Compound, Space group, Case, Method, Remark, Result, observed
HfZr₃Sb₂As₂, "P3m1, no. 156", "point defect V(Zr)⁰ (site 2 of 3), 32-atom host supercell, chemical potentials taken from the elemental phases", r²SCAN+SOC, doubtful: it includes the strain energy of another functional's geometry, formation energy 2.98 eV, -
Ti3Mo2Ni, P4/mmm, "neutral Ti vacancy (8-fold site), 24-atom cell", DFT (LDA), -, density of states within about 0.4 eV of the Fermi level 1.166 states/eV per atom, -
Co₃AuSb₁₂ (cobalt gold antimonide), "R3̄, no. 148", "point defect Co(Sb)⁰ (next to 2 Co), 32-atom host supercell, chemical potentials taken from the elemental phases", vdW-DF-cx, doubtful: it includes the strain energy of another functional's geometry, formation energy 2.31 eV, -
V-Cu-Ni compound V₄CuNi₃, "Fmm2, no. 42", -, N12, doubtful: it includes the strain energy of another functional's geometry, energy of mixing from VNi and VCu in the Pmma structure 9.425 meV/atom, -
RbBrCl₂, "P6₃/mmc, no. 194", -, hybrid DFT (HSE06), -, calculated widest gap near the Fermi level 3.755 eV; calculated gap between filled and empty levels 3.755 eV, -
orthorhombic Cu2GeSe3, Imm2, "Sb substituting for Se (next to 3 Cu and 1 Ge), 1 in 15", PET-OMat-S (machine-learned potential), -, substitution energy 1.18 eV, -
Ba₂WO₅ (barium tungsten oxide), "Pnma, no. 62", "point defect Li(W), 1/4 substitution", hybrid DFT (HSE06), -, calculated widest gap near the Fermi level 2.351 eV; calculated gap between filled and empty levels 1.185 eV; net spin moment of the cell 1 μB; largest spin moment on one atom 0.541 μB, "undoped Ba2WO5 (Pnma): band gap = 3.9 eV (powder, UV-vis diffuse reflectance)"
HfCu4Zn4, I4/mmm, -, PET-MAD-S 1.6 (machine-learned potential), doubtful: it relaxed to a cell whose proportions differ from the given one's by over 8%, bulk modulus 113 GPa, -